First-principles data

| compound | symmetry | case | measured | theory | remark | result |
|---|---|---|---|---|---|---|
| SrMgLi2Ga2 | P-3m1 | - | - | HSE06 hybrid DFT | doubtful: it includes the strain energy of another functional's geometry | ΔEf -0.3 eV atom⁻¹ |
| GeCl2F2 | Fdd2 | - | - | TM | - | computed smallest valence-to-conduction band gap at the same k-point 4.825 eV |
| CdSb2 | P-3m1 | - | - | RPA@r2SCAN | - | ΔEf 0.1 eV atom⁻¹ |
| Al6N5P | R3 | - | - | r2SCAN meta-GGA | - | bulk elastic modulus 176 GPa |
| Au7Pd2In2 | C2/m | - | - | rev-vdW-DF2 | doubtful: it includes the strain energy of another functional's geometry | ΔEf 0.0 eV atom⁻¹ |
| RhCo6Pt | P4/mmm | (100) biaxial strain, ε∥ = -4.5%, ε⊥ = 0 | - | r2SCAN meta-GGA | - | magnetic moment per atom 1.5 μB per atom |
| 3R-AgAlO2 | - | uniaxial [1-100] strain of -2.4% | unstrained AgAlO2 (3-layer polytype, R-3m): band gap 3.2 eV (powder, diffuse reflectance) | DSH | - | computed bandgap energy 3.3 eV |
| Ir5Ni7 | P3m1 | - | - | SevenNet-0 (machine-learned potential) | - | G_Hill 71.65 GPa; E_Hill 197.2 GPa; C11 396.1 GPa; C12 261.4 GPa; C13 175.8 GPa; C33 376.2 GPa |
| HfTiZr4Si4 | P4/m | - | - | HSE06 hybrid DFT | - | average volume per atom 18 Å³ per atom |
| Ti8NiHg3 | P4/mmm | - | - | PET-OMat-S (machine-learned potential) | - | G_Hill 39.26 GPa; E_Hill 104.9 GPa; C11 178.5 GPa; C12 44.52 GPa; C13 99.26 GPa; C33 118.3 GPa |
| C6F4I2 | P21/c | - | - | optB88-vdW | - | orientationally averaged effective hole mass (harmonic average) 1.893 mₑ |
| La2NiLiGe4 | Amm2 | in the La2NiCuGe4 lattice | - | mBEEF | - | DOS within ~0.2 eV of EF 0.318 states/eV per atom |
| SrPd3Cu2 | P6/mmm | in the SrPd3Au2 lattice | - | PBEsol+DMFT | - | largest long-lived d-shell local moment in the paramagnetic state 0.014 Bohr magnetons; max. instantaneous d moment 0.530 Bohr magnetons; quasiparticle mass renormalization 1.017 |
| Fe3In4 | C2/m | external pressure of 8 GPa | - | DFT (PBEsol) | - | largest In–ligand distance in the first coordination shell 2.804 Å; volume change -8.662 % |
| AlTaO4 | P21/c | - | - | M06-SX | - | computed bandgap energy 5.8 eV |
| Bi3Se4 | R-3m | - | - | r2SCAN+D3(BJ) | - | DOS within ~0.2 eV of EF 0.383 states/eV per atom |